First-principles data

An In-for-Al substitution (InAl) (3-fold site) in Ba5Al5Pb [#187] (1 of 15 replaced) was studied in r²SCAN, where its density of states within about 0.4 eV of the Fermi energy equals 0.417 states/eV per atom.
A neutral interstitial H atom (H_i) in α-titanium trichloride (supercell size: 32 atoms) was studied in PBE+D3(BJ), where its max. displacement of host atoms equals 0.319 Å.
Within PET-OMAD-S (machine-learned potential), a (1 0 0)-oriented surface of ordered Ba1.5Sr0.5Bi [#71] (slab thickness = 8.0 Å) is found to have a surface energy σ of 0.3 J m-2.
A Pb-for-Bi substitution (PbBi) in a sheet of GeBi2Te4 (in-plane biaxial strain ε = +1%, substitution fraction 1/8) was studied in PBE (remark: doubtful), where its total spin moment m_s of the cell equals 0.491 μB and its maximum site-projected spin moment equals 0.056 μB.
ordered Mg0.25Zn0.75O [#156] was studied in PBEsol, where its lattice parameter a equals 3.251 Å and its lattice constant c equals 10.36 Å.
InAlO3 [#155] was studied in PBE, where its ⟨ε_∞⟩ equals 4.165, its mean long-wavelength refractive index equals 2.041 and its double refraction (n_e − n_o) equals -0.076.
Within HSE06@PBE, a 2D form of CdCl2-type magnesium chloride (2-layer) is found to have a VBM depth below vacuum of 9.2 eV.
A (11-20)-oriented surface of In2GaAs3 [#156] (slab thickness = 6.4 Å) was studied in r²SCAN, where its surface energy σ equals 0.6 J m-2.
ScSbGa2YN5 [#44] was studied in HSE06, where its calculated band gap E_g equals 0.0 eV.
Within PBEsol, a 2D form of MnFeSe2 [#115] (4-layer) is found to have a vacuum work function of 4.3 eV.
Within HSE06@PBE, the (11-20) surface of wurtzite CdTe [P63mc] (11.7 Å film) is found to have a calculated minimum direct band gap of 2.039 eV. Experiment gives CdTe (P63mc) a band gap of 1.47 eV (film, UV-Vis absorption).
In3NP2 [#6] was studied in PBEsol, where its volume equals 22 Å^3/atom.
Within PBEsol+D3(BJ), a neutral Sb monovacancy (VSb) (next to 4 Al) in GaAl2Sb3 [#156] (vs. pure elements, 24 atoms/cell) (remark: doubtful: it includes the strain energy of another functional's geometry) is found to have an E_form of 3.6 eV.
Within r²SCAN+D4, a C-for-N substitution (CN) in SD-Li2PNO2 (25% C substitution) is found to have a total spin moment m_s of the cell of 1 μB and a maximum site-projected spin moment of 0.373 μB.
A (11-20)-oriented surface of ordered Sc0.5Ga0.5N [#156] (slab thickness = 8.4 Å) was studied in LDA (remark: doubtful: it includes the strain energy of another functional's geometry), where its surface energy σ equals 1.7 J m-2.
A (001)-oriented film of nickel germanide (with a thickness of about 9 Å) was studied in PBEsol, where its vacuum work function equals 4.6 eV.